First-principles data

Crystal; Symmetry; observed; Functional; Volume [Å³/atom]
orthorhombic BaHgSe2; Pmc2_1; volume 30.76 Å³/atom (153 K, diffraction); r2SCAN+D3; 31
cubic osmium ditelluride; Pa-3; volume 21.81 Å³/atom (diffraction); vdW-DF2; 25
VAu2; Cmcm; volume 15.93 Å³/atom (diffraction); revPBE+D3; 16
rhombohedral PtTe; R-3m; volume 22.65 Å³/atom (diffraction); vdW-DF2; 27
rhombohedral caesium iodate; R3m; volume 20.37 Å³/atom (296 K, diffraction); MS2; 21
tetragonal iron hemiboride; I4/mcm; volume 9.24 Å³/atom (diffraction); revPBE+D3; 9
scheelite lutetium lithium fluoride; -; -; PBE0; 12
triclinic Cs2In2(Te4O10)(TeO3)2; P-1; volume 17.95 Å³/atom (298 K, diffraction); rev-vdW-DF2; 18
t-tellurium; -; volume 33.77 Å³/atom (diffraction); r2SCAN; 35
cubic zirconium dodecaboride; Fm-3m; volume 7.81 Å³/atom (140 K, diffraction); PBE0; 8
orthorhombic BaAg2SnS4; I222; volume 24.78 Å³/atom (diffraction); vdW-DF-cx; 24
orthorhombic LuFeO3; Pnma; volume 10.94 Å³/atom (diffraction); LAK; 11
zinc-blende mercury(II) selenide; -; volume 27.98 Å³/atom (diffraction); rev-vdW-DF2; 30
YAl2; Fd-3m; -; r2SCAN0; 20
cubic gadolinium hexaboride; Pm-3m; volume 9.93 Å³/atom (diffraction); rVV10; 10
cubic Fe2MnSi; Fm-3m; volume 10.92 Å³/atom (diffraction); MS2; 11